Computed values

## rock-salt NaBr (Fm-3m)
AM05 results
B<sub>0</sub>: 18 GPa
experiment: bulk modulus = 22.6 GPa (4.2 K)

## chalcopyrite CuInS<sub>2</sub> (I-42d, #122)
PBE results
remark: without LO-TO splitting
maximum zone-center phonon frequency (no LO-TO splitting): 301 cm⁻¹
experiment: highest zone-centre phonon = 328 cm⁻¹ (infrared spectroscopy)

## β-Ag<sub>2</sub>MoO<sub>4</sub>
optB86b-vdW results
a-axis length: 9.306 Å
experiment: a = 9.26 Å (spinel)

## rutile MgF2 (P42/mnm), on the r2SCAN structure
r2SCAN with independent particles and r2SCAN's gap results
electronic part of the relative permittivity (ε<sub>el</sub>): 1.95
experiment: electronic permittivity = 1.9 (rutile)

## LiBH<sub>4</sub> (Pnma, #62)
r2SCANh results
a-axis length: 7.190 Å
b lattice parameter: 4.368 Å
c: 6.538 Å

## zinc-blende CdSe (F-43m)
revPBE results
rigidity modulus μ of the isotropic aggregate: 14.9 GPa
polycrystalline Young's modulus E: 39.9 GPa
ν<sub>iso</sub>: 0.335
elastic modulus C<sub>11</sub>: 52.2 GPa
elastic modulus C<sub>12</sub>: 34.5 GPa
elastic modulus C<sub>13</sub>: 34.5 GPa
experiment: CdSe (F-43m): Young's modulus = 53 GPa (film, on GaSb (211)B substrate, nanoindentation); CdSe (P63mc): shear modulus = 15 GPa (polycrystal, 298 K), Poisson's ratio = 0.38 (polycrystal, 295 K, from pulse-echo speeds of sound)

## Sr<sub>2</sub>SnS<sub>3</sub>F<sub>2</sub> (Pnma, #62)
r2SCAN+D3 results
cell volume per atom: 20.7 Å³ per atom
experiment: volume = 20.79 Å³/atom (diffraction)

## In<sub>2</sub>Te<sub>3</sub> (indium telluride) (Imm2, #44)
optB86b-vdW results
a-axis length: 4.392 Å
b lattice parameter: 13.183 Å
c: 6.219 Å

## β-CdTeO<sub>3</sub>, structure relaxed at the r²SCAN level
LC-ωPBE results
calculated E<sub>gap</sub>: 8.94 eV
experiment: CdTeO3 (phase not stated): band gap = 3.9 eV (direct)

## PdCrO<sub>2</sub> delafossite
RPBE results
cell volume per atom: 11.8 Å³ per atom

## GGG (Gd<sub>3</sub>Ga<sub>5</sub>O<sub>12</sub>)
r²SCAN results
formation energy from the elements: -2.76 eV atom⁻¹

## TlBiTe<sub>2</sub> (thallium bismuth telluride) (R-3m, #166)
rev-vdW-DF2 results
a-axis length: 4.550 Å
c: 23.540 Å
experiment: a = 4.526, c = 23.116 Å (CsCl2I type)

## stannite Cu<sub>2</sub>CdSnSe<sub>4</sub> (I-42m, #121)
LDA results
cell volume per atom: 23.2 Å³ per atom
experiment: volume = 24.26 Å³/atom (diffraction)

## Be<sub>2</sub>C (beryllium carbide) (Fm-3m, #225)
PBEsol results
cell volume per atom: 6.7 Å³ per atom
experiment: volume = 6.77 Å³/atom (diffraction)

## A-type Pr<sub>2</sub>O<sub>3</sub> (P-3m1, #164)
HSE06+D3 results
remark: 4f levels left out
calculated direct band gap: 5.54 eV

## CdCl2 (R-3m), on the r2SCAN+rVV10 structure
G₀W₀@r2SCAN results
calculated E<sub>gap</sub>: 5.94 eV
experiment: band gap = 6.4 eV (single crystal, near-normal-incidence reflectance)